Simulation summary

Cs2NaAlF6 (space group Fm-3m), temperature: 300 by self-consistent phonons (a learned potential corrected by PBEsol, on DFT's structure as the potential relaxed it when warm) => lowest static frequency in the superlattice at 300 K by SCPH in a potential corrected to PBEsol 37 cm⁻¹, static frequency of the softest mode that doubles the cell at 300 K by SCPH in a potential corrected to PBEsol 48 cm⁻¹, static frequency of the lowest optical mode at Γ at 300 K by SCPH in a potential corrected to PBEsol 79 cm⁻¹, anharmonicity σ at 300 K by SCPH in a potential corrected to PBEsol 0.28, volume at 300 K by SCPH in a potential corrected to PBEsol 16.26 Å³ per atom, vibrational free energy at 300 K by SCPH in a potential corrected to PBEsol -2.5 meV per atom [experimental value: Cs2NaAlF6 (R-3m): volume 16.42 Å³/atom (diffraction)]